intermetallic Mn$_2$FePb$_3$ [Cmmm] by HSE06 → density of states within about 0.4 eV of the Fermi level 0.314 states/eV per atom, spin polarisation near the Fermi level 2.12 %, largest spin moment on one atom 3.924 μB
intermetallic MoNi$_3$Pd$_4$ [P$\bar{4}$m2] by AM05 (remark: doubtful: it includes the strain energy of another functional's geometry) → formation energy 0.01 eV/atom
zirconium niobium carbide (ZrNbC) [P$\bar{3}$m1], (2,2) superlattice by r²SCAN → density 6.976 g/cm³, mean distance to the nearest neighbour 2.233 Å, lattice constant a 3.212 Å, lattice constant c 10.45 Å, mean distance from Nb to its 3 nearest neighbours 2.195 Å, mean distance from Zr to its 3 nearest neighbours 2.310 Å
CsRbKCu3AsP [R3m], 2 + 2 superlattice by PBEsol → hole mass (harmonic mean over directions) 1.350 m_e
magnesium zinc carbide (MgZnC) [F$\bar{4}$3m], (1,1) superlattice by PBEsol → density 4.694 g/cm³, mean distance to the nearest neighbour 2.269 Å, lattice constant a 5.240 Å, mean distance from Mg to its 4 nearest neighbours 2.269 Å, mean distance from Zn to its 4 nearest neighbours 2.269 Å
Rb$_2$MnBr$_2$Cl$_2$ [I4/mmm], (1,1) superlattice by PBEsol+DMFT (remark: not the ground state) → largest lasting moment of a d shell in the paramagnet 4.847 μB, largest instantaneous moment of a d shell 4.862 μB
Zr$_3$Ti$_3$CN$_2$ [P31m], (1,1) superlattice by HSE06 → density of states within about 0.4 eV of the Fermi level 0.463 states/eV per atom, spin polarisation near the Fermi level 3.73 %, largest spin moment on one atom 0.230 μB
intermetallic Pd$_2$AlSn [Pmc2$_1$], (1,1) superlattice by r²SCAN → formation energy -0.60 eV/atom
PdTeSe [P$\bar{3}$m1], (4,4) superlattice by r2SCAN+D3(BJ) → density 7.860 g/cm³, mean distance to the nearest neighbour 2.612 Å, lattice constant a 3.908 Å, lattice constant c 20.00 Å, mean distance from Te to its 3 nearest neighbours 2.667 Å, mean distance from Se to its 3 nearest neighbours 2.569 Å
RbCu2Cl2I [P21/m] by SevenNet-l3i5 (machine-learned potential) (remark: doubtful: it relaxed to a cell whose proportions differ from the given one's by over 8%) → elastic Debye temperature 102.5 K
YLuH2ClI3 [P3m1], 2 + 2 superlattice by optB88-vdW → hole mass (harmonic mean over directions) 1.428 m_e
intermetallic CrFeIr$_6$ [P4/mmm], (1,1) superlattice by HSE06 → calculated band gap 0.00 eV
SrYO$_2$Br [I4mm] by HSE06 → calculated band gap 3.83 eV
MoP [Pnma] by PBEsol → volume 14.2 Å³/atom; vs experiment: MoP (P-6m2): volume = 14.35 Å³/atom (diffraction)
indium nitride (In$_2$N) [P6$_3$mc] by LAK → density of states within about 0.4 eV of the Fermi level 0.213 states/eV per atom
Cd3MgSe4 [R3m] by GW (G0W0 from r2SCAN) → calculated band gap 1.95 eV
LaAgO3 [Ama2] by MACE-MPA-0 (machine-learned potential) → formation energy -1.95 eV/atom
zirconium tantalum carbide (ZrTaC$_2$) [R$\bar{3}$m], (1,1) superlattice by PET-OMAD-S (machine-learned potential) → bulk modulus 257 GPa
ordered PbSe$_{0.5}$S$_{0.5}$ [P4/nmm], (2,2) superlattice by LDA → volume 25.8 Å³/atom
Ba2Ag4Zn2SiGe [Pmm2], 1 + 1 superlattice by HSE06 → density of states within about 0.4 eV of the Fermi level 0.280 states/eV per atom
intermetallic CoPdMn$_2$ [R$\bar{3}$m] by HSE06 → density of states within about 0.4 eV of the Fermi level 0.389 states/eV per atom, spin polarisation near the Fermi level -38.43 %, largest spin moment on one atom 4.214 μB
intermetallic InCu [P6$_3$/mmc] by HSE06 → formation energy 0.02 eV/atom
A15 V$_3$Al by HSE06 (remark: doubtful: it includes the strain energy of another functional's geometry) → formation energy -0.18 eV/atom
scandium bismuth telluride (Sc$_3$Bi$_2$Te) [P$\bar{3}$m1] by r2SCAN+SOC → density of states within about 0.4 eV of the Fermi level 0.481 states/eV per atom
intermetallic Ta$_2$WAl [P4/mmm] by HSE06 → calculated band gap 0.00 eV
intermetallic GdLuTi$_4$Ir$_4$ [P4/mmm], (1,1) superlattice by r²SCAN → formation energy -0.89 eV/atom
intermetallic Mg$_5$Y [Cmmm] by HSE06 → calculated band gap 0.00 eV
intermetallic ScCo$_2$AlGa [Cmme], (2,2) superlattice by PET-OMat-S (machine-learned potential) → volume 15.3 Å³/atom
ordered TiSe$_{0.5}$S$_{0.5}$ [P$\bar{6}$m2], (1,1) superlattice by PBEsol+DMFT → calculated band gap 0.00 eV
ordered Zr$_{0.5}$Ti$_{0.5}$Al$_3$ [I4mm], (1,1) superlattice by PET-OMat-S (machine-learned potential) → bulk modulus 101 GPa
Cr2CN [P-6m2], 1 + 1 superlattice by PET-OMat-S (machine-learned potential) → formation energy -0.29 eV/atom
intermetallic Mo$_2$FeCoIr$_4$ [Pmmm], (2,2) superlattice by PBEsol → density of states within about 0.4 eV of the Fermi level 0.873 states/eV per atom